When Sc₃Zr₂S₄ (P-3m1) is calculated with r2SCAN with the coupling to phonons, the electronic specific heat coefficient γ calculated with r2SCAN is 17.72 mJ/(mol K²).

When TlBr3 (R-3m) is calculated with r2SCAN+rVV10, the static relative permittivity is 36.6.

When BaHfN₂ (P4/nmm) is calculated with HSE, the theoretical energy band gap is 2.34 eV. Measurements on BaHfN2 (P4/nmm) find a band gap of 2.17 eV (polycrystal, optical absorption edge).

We ran r²SCAN on InAlO₃ (R-3) and found that its mean atomic volume is 10.5 Å³ per atom.

We ran r2SCAN, of the electrons alone on As₂O (Pmn2₁) and found that its optical anisotropy Δn is 0.467 and its real part of the refractive index is 3.413.

When KScS₂ (R-3m) is calculated with r2SCAN, of the electrons alone, at long wavelengths, the optical anisotropy Δn is 0.365.

We ran r²SCAN on NaCl-type strontium monoxide and found that its ε_inf is 3.52, its frequency of the lowest Γ-point optical mode is 214 cm^-1, its frequency of the highest optical mode at the Γ point (LO–TO splitting included) is 470 cm^-1 and its average frequency of the IR-active modes is 214 cm^-1. Experimentally, it has an electronic permittivity of 3.31 (square of refractive index, labelled sodium D line).

When BaSnP₂S₆ (Pc) is calculated with r2SCAN+rVV10, the bulk modulus B is 26 GPa.

When Y₂Ti₂O₇ (yttrium dititanate) (P2₁) is calculated with r²SCAN, the E_compound − E_competing phases is -19 meV atom⁻¹.

When Sc₃HgO (Pm-3m) is calculated with r²SCAN, the phonon-limited resistivity at 300 K along the most conductive direction (r2SCAN) is 24.45 uOhm cm, the maximum-to-minimum directional resistivity ratio from the r²SCAN functional is 1, the phonon contribution to the electrical resistivity at 77 K (Ziman formula) is 2.20 uOhm cm, the temperature coefficient of resistivity (TCR) due to electron-phonon scattering at 300 K, calculated with r2SCAN is 0.41 % per K, the electron transport lifetime τ_tr at 300 K (Drude model, r2SCAN) is 22.6 fs and the Drude plasma frequency calculated with r2SCAN is 2.98 eV.

We ran r2SCAN+rVV10 on defect chalcopyrite CdGa2Te4 (I-4) and found that its m*_DOS,e is 0.40 mₑ, its effective electron mass m_n* in the direction of lowest mass is 0.30 mₑ, its effective electron mass m_n* in the direction of largest mass is 0.40 mₑ, its vertical energy gap from the conduction band edge to the next band up is 0.12 eV, its hole density-of-states effective mass is 1.19 mₑ and its hole effective mass in the lightest direction is 0.57 mₑ.

When Nd₃NbO₇ (C222₁) is calculated with r²SCAN, the G is 74 GPa and the E is 188 GPa.

We ran GGA-PBEsol on SrGaSn (P3m1) and found that its logarithmic average phonon frequency ω_log is 7.2 meV, its London magnetic penetration depth of the defect-free crystal is 73 nm, its superconducting coherence length in the clean limit is 100 nm, its relative spread of the superconducting gap Δ_k across the Fermi surface is 44 % and its λ × mean-squared phonon energy is 79 meV².

We ran a learned potential, harmonic, on a structure that the potential relaxed and DFT didn't on CsCaSbTe3 (Cmcm) (element: Cs) and found that its lowest zone-center optical phonon frequency (MLIP, imaginary shown as negative) is 19 cm^-1, its ω_max(Γ) (MLIP, no LO-TO splitting) is 223 cm^-1, its phonon ω_min over cell-doubling q (ML potential, < 0 if imaginary) is -19 cm^-1, its largest imaginary phonon frequency from a machine-learning potential (given as negative, 0 if none) is -19 cm^-1 and its MLIP maximum phonon frequency is 230 cm^-1.

We ran r²SCAN on CaHfO₃ (calcium hafnium oxide) (R3c) and found that its net magnetization is 0.00 μB/atom.

We ran r2SCAN+rVV10 on ullmannite (nickel antimonide sulfide) and found that its net magnetization is 0.00 μB/atom.

We ran r²SCAN on HfSnS₃ (Pnma) and found that its theoretical minimum direct band gap is 1.42 eV.

We ran r2SCAN+rVV10 on c-sodium tetrathioantimonate and found that its static relative permittivity is 12.6.

When CsRb₂Li₃Sb₂ (R-3m) is calculated with r²SCAN, the E_form is -0.63 eV/atom.

We ran r2SCAN, for the best-conducting or the mean polarisation on LiSc₂O₃ (I4₁/amd) and found that its energy of the first plasmon for the polarisation of highest conductivity or averaged over polarisations is 2.52 eV.

We ran HSE on Cs₂CaGeBr₆ (Fm-3m) and found that its theoretical energy band gap is 4.05 eV.

We ran r2SCAN, for the best-conducting or the mean polarisation on BaBiPo₂Te (P2₁/m) (wavelength: 633, thickness: 10) (remark: above a zero of ε1 at 3.78 eV that is too damped to count) and found that its energy of the first plasmon for the polarisation of highest conductivity or averaged over polarisations is 12.48 eV.

We ran GGA-PBE on Li₂InGa₂ (R-3m) and found that its density is 4.73 g cm⁻³, its E_compound − E_competing phases is 60 meV atom⁻¹, its cohesive energy is 2.36 eV/atom and its density of states at the Fermi energy is 0.31 per eV per atom.

We ran r²SCAN on KAgSe (P4/nmm) and found that its E_form is -0.80 eV/atom.

When Ag2TeBr6 (R-3) is calculated with r2SCAN+rVV10, averaged at 300 K, the direction-averaged hole mass is 2.62 mₑ.

We ran r2SCAN+rVV10 on SrGa₂SiS₆ (P1) and found that its theoretical energy band gap is 3.09 eV.

We ran GGA-PBEsol on Pd₃Bi₂Te₂ (P-3m1) and found that its intrinsic resistivity at 300 K is 18.3 uOhm cm.

When CaZrN₂ (I4₁/amd) is calculated with HSE, the theoretical energy band gap is 0.94 eV.

When Al6Si4Sb (R-3c) is calculated with GGA-PBEsol, the density is 3.42 g cm⁻³ and the density of states at the Fermi energy is 0.45 per eV per atom.

When ScTc (Pm-3m) is calculated with r²SCAN, the E_form is -0.01 eV/atom.

We ran r²SCAN on BaO (baria) (P6₃/mmc) and found that its mean atomic volume is 24.9 Å³ per atom.

We ran r²SCAN on BaSbAsO₆ (P312) and found that its theoretical energy band gap is 3.84 eV.